Computed values

rhombohedral silver tantalate (AgTaO3) (space group R-3c, #167), Zr atom occupying a Ta lattice site (Zr_Ta), 1 out of 8 | TPSS (remark: doubtful: the moment doesn't fit the electron count, so bands are partly filled on this k-mesh) | theoretical widest DOS gap near the Fermi level EF: 1.971 eV | theoretical energy gap between occupied and unoccupied states: 0.000 eV
monoclinic PdAgO2 (space group P2/m, #10), neutral vacancy on the Pd sublattice (V_Pd) (6-fold site), supercell size: 24 atoms | r²SCAN | theoretical widest DOS gap near the Fermi level EF: 0.511 eV | theoretical energy gap between occupied and unoccupied states: 0.000 eV
rhombohedral In2Ga4AlAs7 (space group R3m, #160) | GW (G0W0 from r2SCAN) | theoretical widest DOS gap near the Fermi level EF: 0.897 eV | theoretical energy gap between occupied and unoccupied states: 0.897 eV
tetragonal In2SbBi (space group P-4m2, #115), Al atom occupying an In lattice site (Al_In), 1 out of 16 | HSE06 | theoretical widest DOS gap near the Fermi level EF: 0.298 eV | theoretical energy gap between occupied and unoccupied states: 0.298 eV
orthorhombic Hf2TiVO8 (space group Pmmm, #47), neutral vacancy on the O sublattice (v_O) (next to 1 Hf and 2 Ti), supercell size: 36 atoms | HSE12s (remark: doubtful) | theoretical widest DOS gap near the Fermi level EF: 1.232 eV
monoclinic Cd3AsI3 (space group Pm, #6) | HSE06 | theoretical widest DOS gap near the Fermi level EF: 1.790 eV | theoretical energy gap between occupied and unoccupied states: 1.790 eV
tetragonal sodium tetraselenide (NaSe2) (space group I-42d, #122), Mg atom occupying a Na lattice site (Mg_Na) (site 1 of 2), 1 out of 16 | HSE06 (remark: doubtful: the k-mesh, or the interpolation on it, may be too coarse) | theoretical widest DOS gap near the Fermi level EF: 1.285 eV
H6AsNO4 (space group I-42d), Si substituting for As, 1 in 4 | HSE06 | theoretical widest DOS gap near the Fermi level EF: 5.520 eV | theoretical energy gap between occupied and unoccupied states: 0.000 eV | cell spin magnetic moment: 1 μB
Ba2BiNbO6 (space group C2/c), Sr substituting for Ba (site 2 of 2), 1 in 8 | optB88-vdW | theoretical widest DOS gap near the Fermi level EF: 2.302 eV | theoretical energy gap between occupied and unoccupied states: 2.302 eV; vs lab value: Ba2BiNbO6 (double perovskite, R-3): band gap 2.8 eV (film, 300 K, UV-vis-NIR absorption)
Al4B3As7 (space group Imm2), Zn substituting for B (site 2 of 2), 1 in 6 | HSE06 | theoretical widest DOS gap near the Fermi level EF: 1.069 eV | theoretical energy gap between occupied and unoccupied states: 0.000 eV
Sn3S2Se4, sheet | HSE06 | theoretical widest DOS gap near the Fermi level EF: 1.672 eV | theoretical energy gap between occupied and unoccupied states: 1.672 eV
monoclinic MgY2ZrO6 (space group P2_1/c, #14) | HSE06 | theoretical widest DOS gap near the Fermi level EF: 6.127 eV | theoretical energy gap between occupied and unoccupied states: 6.127 eV
Rb$_{2}$KAu$_{3}$Bi$_{2}$ (space group R$\bar{3}$m, No. 166), neutral Rb-on-K antisite defect, 32 atoms per supercell | HISS | theoretical widest DOS gap near the Fermi level EF: 1.480 eV | theoretical energy gap between occupied and unoccupied states: 1.480 eV
KMgAgSe2 (space group C2/m) | HSE06 | theoretical widest DOS gap near the Fermi level EF: 2.689 eV | theoretical energy gap between occupied and unoccupied states: 2.689 eV
orthorhombic Hg3Zn3S4Se2 (space group Pmm2, #25), Te atom occupying a S lattice site (Te_S) (site 1 of 4), 1 out of 8 | GW (G0W0 from r2SCAN) | theoretical widest DOS gap near the Fermi level EF: 0.854 eV | theoretical energy gap between occupied and unoccupied states: 0.854 eV
InGaSSe, two-dimensional structure | HSE06 | theoretical widest DOS gap near the Fermi level EF: 2.327 eV | theoretical energy gap between occupied and unoccupied states: 2.327 eV
cubic Nb4SnSe8 (space group F-43m, #216) | GFN1-xTB (tight binding) | theoretical widest DOS gap near the Fermi level EF: 0.233 eV | theoretical energy gap between occupied and unoccupied states: 0.000 eV
tetragonal SrCaGe (space group P4/nmm, #129), Y atom occupying a Ca lattice site (Y_Ca), 1 out of 8 | optB88-vdW (remark: doubtful: the moment doesn't fit the electron count, so bands are partly filled on this k-mesh) | theoretical widest DOS gap near the Fermi level EF: 0.271 eV | theoretical energy gap between occupied and unoccupied states: 0.000 eV
triclinic H2Pb3O3I2 (space group P-1, #2) | HSE06 | theoretical widest DOS gap near the Fermi level EF: 3.178 eV | theoretical energy gap between occupied and unoccupied states: 3.178 eV
monoclinic BaMg2MnSe4 (space group P2_1/m, #11), neutral vacancy on the Ba sublattice (V_Ba), supercell size: 32 atoms | N12 (remark: doubtful: the moment doesn't fit the electron count, so bands are partly filled on this k-mesh) | theoretical widest DOS gap near the Fermi level EF: 0.251 eV | theoretical energy gap between occupied and unoccupied states: 0.000 eV
tetragonal Ga2S2Te (space group I4_1md, #109), Sn atom occupying a Te lattice site (Sn_Te), 1 out of 6 | r2SCAN+D3(BJ) | theoretical widest DOS gap near the Fermi level EF: 0.956 eV | theoretical energy gap between occupied and unoccupied states: 0.754 eV
orthorhombic Cd3ZnSTe3 (space group Amm2, #38), neutral vacancy on the Te sublattice (V_Te) (next to 4 Cd), supercell size: 32 atoms | HSE06 | theoretical widest DOS gap near the Fermi level EF: 1.732 eV | theoretical energy gap between occupied and unoccupied states: 1.732 eV
monoclinic CsKAgSb (space group P2_1/m, #11) | B1WC | theoretical widest DOS gap near the Fermi level EF: 1.778 eV | theoretical energy gap between occupied and unoccupied states: 1.778 eV
monoclinic AuCoS2 (space group P2/c, #13), Ag atom occupying an Au lattice site (Ag_Au), 1 out of 8 | HSE06 | theoretical widest DOS gap near the Fermi level EF: 0.903 eV | theoretical energy gap between occupied and unoccupied states: 0.903 eV
monoclinic Zn2GeSiN4 (space group Pm, #6), neutral Ge-on-Zn antisite (Ge_Zn) (4-fold site), supercell size: 32 atoms | HSE06 | theoretical widest DOS gap near the Fermi level EF: 1.067 eV | theoretical energy gap between occupied and unoccupied states: 0.985 eV
stannite Cu2HgSiTe4 (space group I-42m, #121) | LC-ωPBE | theoretical widest DOS gap near the Fermi level EF: 5.605 eV | theoretical energy gap between occupied and unoccupied states: 5.605 eV
tetragonal Sr2Cu2SSeF2 (space group P4mm, #99), Mn atom occupying a Cu lattice site (Mn_Cu), 1 out of 8 | HISS (remark: doubtful: the cell isn't fully relaxed) | theoretical widest DOS gap near the Fermi level EF: 1.636 eV | theoretical energy gap between occupied and unoccupied states: 1.005 eV | cell spin magnetic moment: 4 μB | largest single-site spin moment (m_max): 3.763 μB
monoclinic ordered In0.25Al0.75P (space group Pm, #6) | WC | theoretical widest DOS gap near the Fermi level EF: 1.450 eV | theoretical energy gap between occupied and unoccupied states: 1.450 eV
hexagonal perovskite Ba5Ta4O15, Cu atom occupying a Ta lattice site (Cu_Ta) (3-fold site), 1 out of 4 | PBEsol | theoretical widest DOS gap near the Fermi level EF: 2.536 eV | theoretical energy gap between occupied and unoccupied states: 0.210 eV; vs lab value: undoped Ba5Ta4O15 (layered perovskite type, P-3m1): band gap 3.9 eV (powder)
orthorhombic YSc2In3N6 (space group Pmmm, #47) | HSE06 | theoretical widest DOS gap near the Fermi level EF: 1.202 eV | theoretical energy gap between occupied and unoccupied states: 1.202 eV
monoclinic MoReS4 (space group Pm, #6) | HSE06+D3(BJ) (remark: doubtful) | theoretical widest DOS gap near the Fermi level EF: 0.699 eV
rhombohedral Li2PdTeO6 (space group R3, #146), neutral vacancy on the O sublattice (V_O) (site 1 of 2), supercell size: 40 atoms | HSE06 | theoretical widest DOS gap near the Fermi level EF: 2.066 eV | theoretical energy gap between occupied and unoccupied states: 2.066 eV